Ni3C (P6322, #182), +0.75% biaxial strain in the (10-10) plane; PET-MAD-S 1.6 (machine-learned potential); volume: 10 Å³ per atom
NiAg3 (P4/nmm); EAM (force field); elastic constant C44: 50.84 GPa; Poisson's ratio (Hill average): 0.362; longitudinal speed of sound in a polycrystal: 3.858 km/s; transverse speed of sound in a polycrystal: 1.796 km/s; elastic Debye temperature: 240.0 K
CrCo2PdN (P4/mmm, #123); MS1; volume: 11 Å³ per atom
Co2Ga3 (P-3m1, #164), +2% uniaxial strain along [0001], other dimensions held; r²SCAN; mean distance to the nearest neighbour: 2.429 Å; shortest distance from Ga to its first shell of neighbours: 2.403 Å; longest distance from Ga to its first shell of neighbours: 2.913 Å
wurtzite-derived Mg2PN3; PBEsol; calculated smallest direct gap: 4.328 eV
alpha-WO3 (P4/ncc, #130), +3.6% uniaxial strain along [100], other dimensions held; PBEsol; mean distance to the nearest neighbour: 1.856 Å; shortest distance from W to its first shell of neighbours: 1.781 Å; longest distance from W to its first shell of neighbours: 2.132 Å
zinc blende ZnPo; LDA; volume: 31 Å³ per atom [measured: volume = 31.39 Å³/atom (diffraction)]
Cs2MgPb (Cmcm, #63); HSE06; formation energy: -0.2 eV per atom
cubic perovskite BaNbO3 (Pm-3m), +1% biaxial strain in the (111) plane; PBEsol; density of states within about 0.2 eV of the Fermi level: 0.250 states/eV per atom; energy relative to the unstrained cell: 2.396 meV/atom; mean in-plane stress, positive in tension: 2.976 GPa
Y2PdMn3Al4 (P-4m2, #115); r²SCAN; volume: 19 Å³ per atom
In7Sn5 (Pmm2, #25); r²SCAN; lattice constant a: 3.187 Å; lattice constant b: 10.32 Å; lattice constant c: 9.833 Å; density: 7.175 g/cm³; mean distance to the nearest neighbour: 3.187 Å
ZnPb4S4Se (R3m, #160); mBEEF (remark: doubtful: it includes the strain energy of another functional's geometry); formation energy: -0.5 eV per atom
Ba3Ag2Sb4 (C2/m); PET-MAD-S 1.6 (machine-learned potential); lowest optical phonon at the zone centre (negative if imaginary): 41.80 cm⁻¹
La2ZnPtO6 (R-3, #148); vdW-DF-cx (remark: doubtful: it includes the strain energy of another functional's geometry); formation energy: -2.4 eV per atom
LiSc2NbO6 (R3, #146); MACE-MPA-0 (machine-learned potential) (remark: without LO-TO splitting); highest zone-center phonon frequency: 705 cm⁻¹
Cd2InSn (P21/m, #11); r²SCAN; density of states within about 0.4 eV of the Fermi level: 0.425 states/eV per atom
Pd3PtCu4 (P4/mmm, #123), P4/mmm order with 50% unlike pairs; HSE06; calculated band gap: 0.0 eV
Sn2Te3 (R-3m), +3% biaxial strain in the (0001) plane; LDA; volume: 31 Å³ per atom
Fe2Pt2Ni3 (Cmmm, #65), +0.5% uniaxial strain along [100]; EAM (force field); volume: 12 Å³ per atom
C6H4Br2S (P21/c), at 1.5 GPa; HSE06+D3 (remark: doubtful); mean electron effective mass: 3.11 electron masses
MnCo2Fe9 (P4/mmm); PBEsol (remark: doubtful); lowest optical phonon at the zone centre (negative if imaginary): 133.7 cm⁻¹
CuPtO3 (Cmmm, #65); r2SCAN-L; reflectance at 589 nm: 35.09 %; refractive index at 589 nm: 2.979; extinction coefficient at 589 nm: 1.589; refractive index at 193 nm: 1.815; extinction coefficient at 193 nm: 1.289
Cu2AlGaO4 (R-3m, #166); r²SCAN; formation energy: -1.9 eV per atom
ordered Hf0.25Zr0.75Co (Pmmm, #47); BEEF-vdW; density of states within about 0.2 eV of the Fermi level: 0.984 states/eV per atom; spin polarisation near the Fermi level: 5.80 %; largest spin moment on one atom: 0.955 μB